Simulation summary

Mn2LaNaO6 (P4/mmm), [110] axis strained uniaxially by +1.6% by MACE-MPA-0 (machine-learned potential) (remark: not the ground state) -> mean atomic volume 11.6 Å³/atom
2H-AlP, ε_biax = +1% in the (0001) plane by PBEsol -> mean atomic volume 20.7 Å³/atom
CuAl2 (C2/m) by EAM (force field) (remark: doubtful: it relaxed to a cell whose proportions differ from the given one's by over 8%) -> mean atomic volume 15.2 Å³/atom [lab value: CuAl2 (I4/mcm): volume = 14.96 Å³/atom (diffraction)]
Zr4C3N (R-3m) by SevenNet-l3i5 (machine-learned potential) -> mean atomic volume 13.0 Å³/atom
HfTa3Se5O3 (Pmm2) by SevenNet-l3i5 (machine-learned potential) -> mean atomic volume 20.2 Å³/atom
AgNaI2O6 (Pc) by MACE-MPA-0 (machine-learned potential) (remark: doubtful: it relaxed to a cell whose proportions differ from the given one's by over 8%) -> mean atomic volume 18.7 Å³/atom
BaSrRu2O6 (Amm2), +1% biaxial strain in the (010) plane by SevenNet-l3i5 (machine-learned potential) -> mean atomic volume 13.3 Å³/atom
Cu5Li (P6/mmm) by r²SCAN -> mean atomic volume 13.5 Å³/atom
Hf2SrSnO6 (P4/mmm), pressure: 3 GPa by PBE -> mean atomic volume 13.9 Å³/atom
zinc-blende GeC (F-43m) by PET-OMat-S (machine-learned potential) -> mean atomic volume 12.2 Å³/atom
NiCo2Si6 (Immm) by PET-OMat-S (machine-learned potential) -> mean atomic volume 12.9 Å³/atom
Al6NiCoRu (P3m1) by PET-OMat-S (machine-learned potential) -> mean atomic volume 15.7 Å³/atom
Ni4FeMn3 (P4/mmm), ε_biax = +1% in the (001) plane by PET-OMat-S (machine-learned potential) -> mean atomic volume 12.1 Å³/atom
NbNaO3 (Amm2) by PET-MAD-S 1.6 (machine-learned potential) -> mean atomic volume 12.4 Å³/atom [lab value: NbNaO3 (Pbcm): volume = 11.88 Å³/atom (diffraction)]
GeSiO4 (F-43m) by r²SCAN -> mean atomic volume 18.7 Å³/atom
Pb2HfBa3O9 (P4/mmm) by PBEsol -> mean atomic volume 15.3 Å³/atom